{"formula": "SrMg5Ga2", "sg": "Immm, no. 71", "xc": "r²SCAN", "ΔH_f [eV atom⁻¹]": -0.25}
{"formula": "Ba4PtAu", "sg": "C2/m, no. 12", "xc": "PET-OMat-S (machine-learned potential)", "ΔH_f [eV atom⁻¹]": -0.58}
{"formula": "Cu2ZnSiSe4", "sg": "Pmn21", "xc": "r²SCAN", "mean atomic volume [Å3/atom]": 21.1}
{"formula": "Ga6As3P2Sb", "sg": "Cm, no. 8", "case": "+2% uniaxial strain along [001]", "xc": "GGA-PBEsol", "E_strained − E_unstrained [meV/atom]": 2.997, "uniaxial stress σ (positive in tension) [GPa]": 2.107}
{"formula": "Mg4Zn3O7", "sg": "R-3m, no. 166", "case": "at 8 GPa", "xc": "MACE-MPA-0 (machine-learned potential)", "mean atomic volume [Å3/atom]": 9.5}
{"formula": "Mn2PtPdNi2", "sg": "P4/mmm, no. 123", "xc": "GGA-PBEsol", "electronic density of states near the Fermi level (within about 0.2 eV) [states/eV per atom]": 1.040, "near-E_F spin polarization [%]": -20.19, "maximum spin magnetic moment on a single atom [Bohr magnetons]": 3.567, "orbital part of the moment on the most strongly magnetic element [Bohr magnetons]": 0.007}
{"formula": "Sc3RuGa2Zn3", "sg": "P-62m, no. 189", "xc": "r²SCAN", "ΔH_f [eV atom⁻¹]": -0.48}
{"formula": "HfRh2Cu", "sg": "P4/mmm, no. 123", "xc": "GGA-PBEsol", "mean atomic volume [Å3/atom]": 14.3}
{"formula": "Ti2MoPt", "sg": "P4/mmm, no. 123", "xc": "r²SCAN", "calculated E_gap [eV]": 0.00}
{"formula": "Hf5NbAl2C4", "sg": "P3m1, no. 156", "xc": "PET-OMAD-S (machine-learned potential)", "elastic stiffness coefficient c44 [GPa]": 115.0, "Poisson's ratio (Voigt–Reuss–Hill average)": 0.212, "longitudinal sound velocity v_l (polycrystalline) [km/s]": 5.380, "shear sound speed (polycrystalline) [km/s]": 3.251, "elastic-constant Debye temperature T_D [K]": 437.0}
{"formula": "C3H7NO2", "sg": "P-1, no. 2", "xc": "vdW-DF2", "calculated direct band gap [eV]": 5.724}
{"formula": "Ni8Zn", "sg": "I4/mmm", "case": "+1% uniaxial strain along [110]", "xc": "GGA-PBEsol", "electronic density of states near the Fermi level (within about 0.2 eV) [states/eV per atom]": 1.558, "near-E_F spin polarization [%]": -69.30, "maximum spin magnetic moment on a single atom [Bohr magnetons]": 0.511, "E_strained − E_unstrained [meV/atom]": 0.556, "uniaxial stress σ (positive in tension) [GPa]": 1.595}
{"formula": "BaCu2As2", "sg": "P4/nmm, no. 129", "xc": "r²SCAN", "crystallographic density D_x [g/cm³]": 6.909, "mean nearest-neighbour (NN) spacing [Å]": 2.696, "lattice parameter a [Å]": 4.435, "unit cell dimension c [Å]": 10.12, "d_avg (As site to first-shell neighbours) [Å]": 2.544}
{"formula": "Au12InSn2", "sg": "I4/m, no. 87", "xc": "r²SCAN", "electronic density of states near the Fermi level (within about 0.4 eV) [states/eV per atom]": 0.260}
{"formula": "Cd2Zn3STe4", "sg": "R3m, no. 160", "case": "+4.5% shear strain between [1-100] and [11-20]", "xc": "MACE-MPA-0 (machine-learned potential)", "E_strained − E_unstrained [meV/atom]": 2.446, "τ_shear [GPa]": 0.562}
{"formula": "Ag15P4S16Cl3", "sg": "I-43d, no. 220", "case": "-3% biaxial strain in the (110) plane", "xc": "r²SCAN+D3(BJ)", "remark": "doubtful: the cells may differ in a second way, such as a distortion that only some of them made, so their differences needn't come from the stated change", "mean atomic volume [Å3/atom]": 20.8, "observed": "unstrained Ag15P4S16Cl3 (I-43d): volume 21.49 Å³/atom (diffraction)"}
{"formula": "In2GaAl2N5", "sg": "I-4m2, no. 119", "xc": "r²SCAN", "hole effective mass (harmonic mean over directions) [m_e]": 0.447}
{"formula": "SrPb2Te3", "sg": "P-3m1, no. 164", "xc": "HSE", "calculated direct band gap [eV]": 1.714, "hole effective mass (harmonic mean over directions) [m_e]": 0.262, "G_VRH [GPa]": 23.49, "VRH-averaged elastic modulus E [GPa]": 58.74, "elastic stiffness coefficient c11 [GPa]": 68.39, "elastic stiffness coefficient c12 [GPa]": 18.66}
{"formula": "Al2Te5", "sg": "C2/m", "case": "on the lattice of Tl2Te5", "xc": "HSE", "calculated E_gap [eV]": 0.00}
{"formula": "C6H5I2N", "sg": "P2_12_12_1, no. 19", "case": "+2% biaxial strain in the (010) plane, other dimensions held", "xc": "PBEsol+D3", "calculated direct band gap [eV]": 2.879}
{"formula": "SrTl2P2", "sg": "P63/mmc", "xc": "GGA-PBEsol", "lowest ω_opt(Γ) (< 0 if imaginary) [cm^-1]": 24.32, "589 nm reflectivity [%]": 46.07, "imaginary part of the refractive index at 589 nm": 2.061, "real refractive index (193 nm)": 0.862, "imaginary part of the refractive index at 193 nm": 2.091}
{"formula": "TaRh3B", "sg": "Pm-3m, no. 221", "xc": "GGA-PBEsol", "lowest ω_opt(Γ) (< 0 if imaginary) [cm^-1]": 58.15}
{"formula": "IrRhPb4", "sg": "P4/mmm, no. 123", "xc": "rMGGAC", "calculated E_gap [eV]": 0.00}
{"formula": "CoAg2Cu2", "sg": "I4/mmm, no. 139", "case": "+1% biaxial strain in the (001) plane", "xc": "LDA", "remark": "doubtful", "magneto-crystalline anisotropy energy per atom (positive values indicate an easy axis) [meV/atom]": 0.050, "magnetocrystalline anisotropy energy density (positive for an easy axis) [MJ/m³]": 0.619}
{"formula": "C6H8As2", "sg": "P21/c", "xc": "DD-r²SCANH", "calculated E_gap [eV]": 2.60}
{"formula": "Mo2In2C", "sg": "P6_3/mmc, no. 194", "case": "+1% biaxial strain in the (0001) plane", "xc": "BEEF-vdW", "mean atomic volume [Å3/atom]": 17.3}
{"formula": "Sc8AsP3Te4", "sg": "R-3m, no. 166", "xc": "PET-OMAD-S (machine-learned potential)", "lowest ω_opt(Γ) (< 0 if imaginary) [cm^-1]": 86.04}
{"formula": "W2RuPt", "sg": "Pmmm, no. 47", "xc": "r²SCAN", "crystallographic density D_x [g/cm³]": 18.30, "mean nearest-neighbour (NN) spacing [Å]": 2.686, "lattice parameter a [Å]": 2.772, "b lattice parameter [Å]": 3.924, "unit cell dimension c [Å]": 5.540, "average Ru-site bond length (12 nearest neighbors) [Å]": 2.748}
{"formula": "Li2MnAlO4", "sg": "Pmn2_1, no. 31", "xc": "rSCAN", "ΔH_f [eV atom⁻¹]": -2.49}
{"formula": "C14H4Se12", "sg": "P2_1, no. 4", "case": "on the lattice of C14H4S12", "xc": "rVV10", "calculated E_gap [eV]": 0.49}
{"formula": "LaAlTeSe", "sg": "Pm", "case": "-0.75% uniaxial strain along [010]", "xc": "GGA-PBEsol", "E_strained − E_unstrained [meV/atom]": 0.339, "uniaxial stress σ (positive in tension) [GPa]": -0.539}
{"formula": "Ru7Ni", "sg": "Pmmm, no. 47", "xc": "GGA-PBEsol", "mean atomic volume [Å3/atom]": 13.1}